Simulation summary

Al6 As3 P1 Sb2 in No. 156, at p = 4 GPa; HSE06@PBE; theoretical minimum direct band gap: 1.170 eV
C1 La1 Lu1 O1 in No. 160, +3% axial strain along [0001] at fixed cross-section; LDA (VWN); theoretical minimum direct band gap: 0.223 eV
ordered Mg0.5Zn0.5O in No. 156, ε_biax = +2% in the (11-20) plane; HSE06@PBE; theoretical minimum direct band gap: 3.415 eV; vs lab value: Mg0.5Zn0.5O (alloy, P63mc): band gap = 4.5 eV (film)
ordered ZnSn0.5Ge0.5O3 in No. 146, at p = 16 GPa; r2SCAN; theoretical minimum direct band gap: 2.865 eV
PbHgS2 in P-4m2; HSE06; theoretical minimum direct band gap: 1.667 eV
ordered Cs0.5Li0.5TaO3 in No. 155, same cell size and shape as RbLiTa2O6; HSE06@PBE; theoretical minimum direct band gap: 3.960 eV
ordered Sb2Se0.5Te2.5 in No. 1, ε_biax = +2% in the (100) plane; HSE06@PBE; theoretical minimum direct band gap: 0.439 eV
Ga2 N6 Sc1 Y3 in No. 8; HSEsol; theoretical minimum direct band gap: 2.786 eV
ordered Al2Sn0.5Si0.5O5 in No. 38; LDA; theoretical minimum direct band gap: 3.932 eV
wurtzite CdSe in P63mc, +1.6% biaxial strain in the (0001) plane, other dimensions held; PBE; theoretical minimum direct band gap: 0.593 eV; vs lab value: unstrained CdSe (α, P63mc): band gap = 1.74 eV (298 K)
ordered Na0.25Cs0.75H in No. 47; HSE06@PBE; theoretical minimum direct band gap: 2.555 eV
Al2 Ca1 O6 Zr1 in No. 121, at p = 5 GPa; PBEsol; theoretical minimum direct band gap: 2.704 eV
ordered Sc0.75In0.125Al0.125N in No. 47, uniaxial [100] strain of +1.5%; PBE; theoretical minimum direct band gap: 0.487 eV
ZrSiO4 (zirconium(IV) silicate) in No. 216; PBE; theoretical minimum direct band gap: 4.889 eV
Al1 As3 Ga2 In3 P3 in No. 157, ε_biax = -0.5% in the (0001) plane; HSEsol; theoretical minimum direct band gap: 0.622 eV
orthorhombic caustic soda; GW (G₀W₀@PBE); theoretical minimum direct band gap: 5.722 eV
B2 rubidium chloride; GW (G₀W₀@PBEsol); theoretical minimum direct band gap: 7.762 eV; vs lab value: RbCl (NaCl type, Fm-3m): band gap = 8.2 eV
Al1 Cd1 In1 O4 in No. 160, at p = 7.5 GPa; HSEsol; theoretical minimum direct band gap: 2.701 eV
Mg2CdZn3O6 in Cm; r²SCAN+D3(BJ); theoretical minimum direct band gap: 1.619 eV
CuAu-ordered In0.5Ga0.5Sb in No. 115; HSE06; theoretical minimum direct band gap: 0.151 eV; vs lab value: In0.5Ga0.5Sb (alloy, F-43m): band gap = 0.34 eV
Ta3VO10 in Pm, at 5 GPa; r²SCANh; theoretical minimum direct band gap: 2.742 eV
Al1 In1 N6 Sc4 in No. 12, +2% axial strain along [001] at fixed cross-section; LDA; theoretical minimum direct band gap: 1.026 eV
B1 N2 Sc1 in No. 156; LDA+SOC; theoretical minimum direct band gap: 1.982 eV
GaB2As3 in Imm2; PW91; theoretical minimum direct band gap: 0.827 eV